At the DFT (PBE) level, a neutral Pt vacancy in ZrPtSi2 (Pmc21) (32-atom cell, from the pure elements) (remark: doubtful: it includes the strain energy of another functional's geometry) shows a formation enthalpy of 2.23 eV.
According to DFT (PBEsol), a (100)-oriented monoclinic Fe₃PtNi₂ surface (C2/m, monoclinic) (t_film = 7.7 Å) has a near-Fermi-level density of states (DOS, window half-width ≈ 0.2 eV) of 0.931 states/eV per atom, a spin polarisation in the vicinity of the Fermi level of -52.05 % and a maximum spin magnetic moment on a single atom of 2.983 μ_B.
At the PBEsol+D3(BJ) level, a nanosheet of alpha-stannous oxide (P4/nmm, tetragonal) (number of layers: 3) shows an energy of cleavage of 0.97 J m⁻².
According to DFT (PBEsol), a (100)-oriented monoclinic CoNiGeSi surface (P2₁, monoclinic) (t_film = 13.7 Å) (remark: doubtful: it includes the strain energy of another functional's geometry) has a surface energy σ of 1.47 J m⁻².
At the DFT (PBE) level, the (100) surface of BaCaZr2O6 (Imm2) (5.9 Å film) (remark: doubtful: the cells may differ in a second way, such as a distortion that only some of them made, so their differences needn't come from the stated change) shows a surface energy σ of 0.82 J m⁻².
At the DFT (PBE) level, MnFeGa2F10 (C2/m) shows a magnetic moment per atom of 0.64 μB/atom.
According to PET-OMAD-S (machine-learned potential), rhombohedral Al4C3 (R-3m) has an E_f of -0.10 eV per atom. In the lab, it shows a formation enthalpy of -207.3 kJ/mol (298 K, solution calorimetry in hydrochloric acid).
At the DFT (LDA) level, a (001)-oriented orthorhombic WMo₂ surface (Fmmm, orthorhombic) (t_film = 13.3 Å) shows a workfunction of 4.50 eV.
According to DFT (PBE), a (010)-oriented orthorhombic WMoGeSi₃ surface (Amm2, orthorhombic) (t_film = 9.2 Å) (remark: doubtful) has a near-Fermi-level density of states (DOS, window half-width ≈ 0.2 eV) of 0.523 states/eV per atom.
At the RPBE level, Sn at the Ti position (SnTi) in a sheet of titanium(III) chloride (dopant: Sn, 12.5%) shows a VBM depth below vacuum of 5.14 eV.
At the SevenNet-0 (machine-learned potential) level, tetragonal Li₂NaAgS₂ (P4̄m2, tetragonal) shows a V/N of 19.1 Å3/atom.
At the SevenNet-0 (machine-learned potential) level, a (111)-oriented L12 WCo₃ surface (t_film = 6.2 Å) shows a surface energy σ of 2.81 J m⁻².